First-principles data

According to PET-OMAD-S (machine-learned potential), Pt3Al [#221] (-3.6% biaxial strain in the (001) plane, other dimensions held) has a lowest optical phonon at the zone centre (negative if imaginary) of 127.6 cm⁻¹. According to DFT-PBEsol, Ga2AlN2As [#156] (at 2 GPa) has a lowest optical phonon at the zone centre (negative if imaginary) of 36.98 cm⁻¹. At the DFT-r2SCAN level, Hf2Co [#140] (remark: without LO-TO splitting) shows a highest zone-center phonon of 231 cm-1. According to DFT-r2SCAN, ferroelectric orthorhombic HfO2 (at 5 GPa) has a longest distance from Hf to its first shell of neighbours of 2.202 Å and a change in volume of -2.022 %. At the DFT-r2SCAN level, Sr4AlGa3O10 [#42] (on the lattice of Ca4AlGa3O10) (remark: without LO-TO splitting) shows a highest zone-center phonon of 854 cm-1. At the DFT-PBEsol level, TaW2Ru2 [#139] shows a lowest optical phonon at the zone centre (negative if imaginary) of 84.87 cm⁻¹. According to DFT-PBEsol, MgGeAs2O8 [#12] (on the lattice of MgGeP2O8) has a static dielectric constant of 9.7. According to DFT-PBEsol, Sc2SbTe [#166] has a bulk modulus of 70 GPa. At the DFT-HSE06 level, CdSnZn2Te4 [#82] shows a lattice constant a of 6.584 Å, a lattice constant c of 12.70 Å, a density of 5.262 g/cm³, a mean distance to the nearest neighbour of 2.748 Å, a shortest distance from Sn to its first shell of neighbours of 3.082 Å and a longest distance from Sn to its first shell of neighbours of 3.082 Å. At the RPA@r²SCAN level, Mg2PdO4 [#65] shows a formation energy of -1.97 eV/atom. According to DFT-PBEsol, BaAuAgSnGe [#5] (remark: doubtful: the cell and its end members may not have kept one structure) has an energy of mixing from BaAuAgGe2 and BaAuAgSn2 in the I-4m2 structure of 6.624 meV/atom. At the DFT-r2SCAN level, Hf3C2 [P-3m1] (on the lattice of Sc3C2) shows a mean distance to the nearest neighbour of 2.289 Å and a mean distance from the Hf site to its first shell of neighbours of 2.336 Å. According to rVV10, TiSnS3Se [Pm] (at 2 GPa) has a longest distance from Ti to its first shell of neighbours of 2.652 Å and a change in volume of -4.944 %. According to TPSS, c-BN (+1.2% uniaxial strain along [001]) has a calculated smallest direct gap of 9.124 eV. As measured, BN (hexagonal (layered), P63/mmc) has a smallest direct gap of 6.42 eV (film, 300 K, photocurrent excitation spectroscopy). At the mBEEF level, L21 MnCo2Sn (+2.25% shear strain between [110] and [001]) shows a magnetic moment of 1.32 μB/atom. Experimentally, unstrained MnCo2Sn (Fm-3m) has a saturation moment per atom of 1.225 μB (polycrystal, 4.2 K, magnetisation at 70 kOe). According to DFT-r2SCAN, In4GaAl3P8 [#115] (remark: doubtful) has an electron effective mass of 0.36 m_e. At the GW (G0W0 from r²SCAN) level, SbInF6 [#148] (on the lattice of SbRhF6) shows a calculated smallest direct gap of 5.917 eV. At the DFT (LDA) level, wurtzite CdS [P63mc] shows a volume of 24.1 Å³/atom. Experiment gives it a volume of 25.12 Å³/atom (diffraction). According to PET-MAD-S 1.6 (machine-learned potential), B2AsP [#156] (1 + 1 superlattice) has a volume of 12.7 Å³/atom. According to DFT-HSE06, MgYCu2 [Fm-3m] has a density of states within about 0.2 eV of the Fermi level of 0.666 states/eV per atom and a mean Fermi velocity of 6.160 10⁵ m/s. At the DFT-PBEsol level, HfZrCSe [#186] (on the lattice of HfZrCS) shows a resistivity at 300 K of 11.0 μΩ cm. According to vdW-DF-cx, Co2SnGe2 [P-3m1] has a calculated band gap of 0.00 eV. According to DFT-r2SCAN, Sc2Ga3N5 [Imm2] (on the lattice of Sc2Al3N5) has a static dielectric constant of 10.7. According to DFT-HSE06, PbSe [P21/m] (at 1.5 GPa) has a volume of 31.6 Å³/atom. Experimentally, PbSe (Fm-3m) at ambient pressure has a volume of 28.71 Å³/atom (diffraction). According to PBEsol+DMFT, NiIn2 [Fm-3m] (+1% biaxial strain in the (001) plane) has a largest lasting moment of a d shell in the paramagnet of 0.042 μB, a largest instantaneous moment of a d shell of 0.948 μB and a mass enhancement of the quasiparticles of 1.153. According to DFT-r2SCAN, hexagonal close-packed Ru (+2% uniaxial strain along [1-100]) has a volume of 13.6 Å³/atom. When unstrained Ru (P63/mmc) is measured, the volume is 13.55 Å³/atom (diffraction). According to DFT-PBEsol, B3P2Sb [#44] (+2.4% uniaxial strain along [100]) has a lattice constant a of 3.428 Å, a lattice constant b of 10.05 Å, a lattice constant c of 4.733 Å, a density of 4.400 g/cm³, a mean distance to the nearest neighbour of 1.998 Å and a shortest distance from B to its first shell of neighbours of 1.952 Å. According to AM05, LaZnGa [#194] has a density of states within about 0.2 eV of the Fermi level of 0.758 states/eV per atom. According to DFT-PBEsol, SrAuSi [#51] has a shear modulus (Hill average) of 27.82 GPa, a Young's modulus (Hill average) of 72.96 GPa, a Drude plasma energy (mean over directions) of 4.348 eV, a resistivity times mean free path, ρλ (mean over directions) of 18.67 10⁻¹⁶ Ω m², a Poisson's ratio (Hill average) of 0.311 and a longitudinal speed of sound in a polycrystal of 3.742 km/s. According to OFR2, MgYScAl [#216] has a density of states within about 0.2 eV of the Fermi level of 0.616 states/eV per atom and a mean Fermi velocity of 3.382 10⁵ m/s. According to MS-PBEl, SrAg2S2 [#141] has a hole mass (harmonic mean over directions) of 0.518 m_e. At the DFT-r2SCAN level, TaAu3 [#123] shows a density of states within about 0.2 eV of the Fermi level of 0.519 states/eV per atom and a mean Fermi velocity of 6.716 10⁵ m/s.